DFT results

When CoCu3Ni2 (Pmmm) is calculated with LDA (VWN), the N(E) within ~0.2 eV of E_F is 0.857 states/eV per atom, the spin polarization near the Fermi level is -54.95 % and the largest local spin magnetic moment μ_spin is 1.708 μB. We ran AM05 on Co6NbW (P-6m2) (+2.4% (0001) biaxial strain) and found that its N(E) within ~0.2 eV of E_F is 0.961 states/eV per atom. We ran PBEsol on NiAs-type CrTe (P63/mmc) and found that its N(E) within ~0.2 eV of E_F is 0.576 states/eV per atom, its spin polarization near the Fermi level is 40.63 % and its largest local spin magnetic moment μ_spin is 3.570 μB. In the lab, it shows an ordered moment of 2.45 μB (NiAs type, for Cr). We ran LAK on C2GeSi2Sn (Imm2) (at 3 GPa) and found that its N(E) within ~0.2 eV of E_F is 0.227 states/eV per atom. When SrPtSb (P-6m2) (+0.75% biaxial strain in the (0001) plane) is calculated with PBEsol, the N(E) within ~0.2 eV of E_F is 0.472 states/eV per atom, the average Fermi velocity is 6.188 10⁵ m/s, the total energy per atom referenced to zero strain is 1.565 meV per atom and the mean biaxial stress (tension positive) is 1.315 GPa. When Cu6GeZn (P-6m2) (+2% strain along [0001], no Poisson relaxation) is calculated with PBEsol, the N(E) within ~0.2 eV of E_F is 0.304 states/eV per atom, the total energy per atom referenced to zero strain is 3.399 meV per atom and the uniaxial stress (tension positive) is 4.886 GPa. When AuNiSeTe (R3m) (at 12 GPa) is calculated with PBEsol (remark: doubtful: the average over energy may be far from the value at the Fermi level itself, and can even change the other way), the N(E) within ~0.2 eV of E_F is 0.538 states/eV per atom. When Hf2N4WZr (P-3m1) is calculated with PBE, the N(E) within ~0.2 eV of E_F is 0.443 states/eV per atom. When V (Im-3m) (at 20 GPa) is calculated with PBE, the N(E) within ~0.2 eV of E_F is 1.605 states/eV per atom, the average Fermi velocity is 4.346 10⁵ m/s, the polarization-averaged intraband plasma energy is 8.910 eV and the orientation-averaged ρλ product is 3.201 10⁻¹⁶ Ω m². Experimentally, V (Im-3m) at ambient pressure has a plasma energy of 5.16 eV (Drude fit by eye to infrared optical constants). We ran PBEsol on α-Ti (P63/mmc) (+0.8% biaxial strain in the (0001) plane) and found that its N(E) within ~0.2 eV of E_F is 1.064 states/eV per atom, its total energy per atom referenced to zero strain is 0.864 meV per atom and its mean biaxial stress (tension positive) is 1.635 GPa. We ran PBE on GeNi3PtSi3 (Pm) and found that its N(E) within ~0.2 eV of E_F is 0.283 states/eV per atom. We ran r²SCAN on CN2NbW2 (Cm) (+1.5% (001) biaxial strain) and found that its N(E) within ~0.2 eV of E_F is 0.286 states/eV per atom. We ran TPSS on IrMo5NbPt (Pmm2) and found that its N(E) within ~0.2 eV of E_F is 1.191 states/eV per atom. When Ta2NbSe2Te4 (Cm) (-0.75% uniaxial strain along [001]) is calculated with PBE+D3(BJ), the N(E) within ~0.2 eV of E_F is 0.350 states/eV per atom, the total energy per atom referenced to zero strain is 0.415 meV per atom and the uniaxial stress (tension positive) is -0.578 GPa. When V2N3 (P-3m1) is calculated with PBEsol, the N(E) within ~0.2 eV of E_F is 0.471 states/eV per atom. When LuAuSn (F-43m) is calculated with WC, the N(E) within ~0.2 eV of E_F is 0.080 states/eV per atom. We ran WC on GeMoSi (Cm) and found that its N(E) within ~0.2 eV of E_F is 0.118 states/eV per atom. We ran PBE on CoVS4 (Cmmm) and found that its N(E) within ~0.2 eV of E_F is 0.626 states/eV per atom. We ran WC on Al4CoMo2Rh (R-3m) (at 12 GPa) and found that its N(E) within ~0.2 eV of E_F is 1.179 states/eV per atom, its spin polarization near the Fermi level is -53.55 % and its largest local spin magnetic moment μ_spin is 0.900 μB. We ran WC on AuMn2Zn (P4/mmm) (remark: not the ground state) and found that its N(E) within ~0.2 eV of E_F is 0.565 states/eV per atom, its average Fermi velocity is 4.709 10⁵ m/s, its spin polarization near the Fermi level is -41.83 % and its largest local spin magnetic moment μ_spin is 3.753 μB. When N2TiZr (R-3m) is calculated with SCAN, the N(E) within ~0.2 eV of E_F is 0.376 states/eV per atom. We ran LDA+SOC on Sn2CdZnO4 (P4/mmm) and found that its N(E) within ~0.2 eV of E_F is 0.186 states/eV per atom. When Hf2NiRuSi2 (R-3m) (at 3 GPa) is calculated with LDA (remark: doubtful), the N(E) within ~0.2 eV of E_F is 0.287 states/eV per atom. When Mo2N3V (R32) is calculated with AM05, the N(E) within ~0.2 eV of E_F is 0.533 states/eV per atom. We ran PBE on Ag6CSe (P-6m2) (at 12 GPa) and found that its N(E) within ~0.2 eV of E_F is 0.257 states/eV per atom. When MoReTe4 (P-6m2) (at 2 GPa) is calculated with PBE, the N(E) within ~0.2 eV of E_F is 0.556 states/eV per atom and the spin polarization near the Fermi level is 30.12 %. When IrRu3 (Pmm2) is calculated with rev-vdW-DF2, the N(E) within ~0.2 eV of E_F is 0.805 states/eV per atom and the average Fermi velocity is 5.875 10⁵ m/s. We ran WC on Pd3Ni3GeSi2 (P-6) (-3% biaxial strain in the (0001) plane, other dimensions held) and found that its N(E) within ~0.2 eV of E_F is 0.246 states/eV per atom, its total energy per atom referenced to zero strain is 33.35 meV per atom and its mean biaxial stress (tension positive) is -14.95 GPa. We ran r²SCAN on Li2Pb (Fd-3m) and found that its N(E) within ~0.2 eV of E_F is 0.424 states/eV per atom. When GePd4Si (P-6m2) (at 6 GPa) is calculated with revPBE, the N(E) within ~0.2 eV of E_F is 0.484 states/eV per atom. We ran LDA on AlB2GaN4 (P3m1) and found that its N(E) within ~0.2 eV of E_F is 0.166 states/eV per atom. When Ge3PbSn4 (Pm) (sheared by +0.75% between the [010] and [001] axes) is calculated with PBE+D3(BJ), the N(E) within ~0.2 eV of E_F is 0.096 states/eV per atom.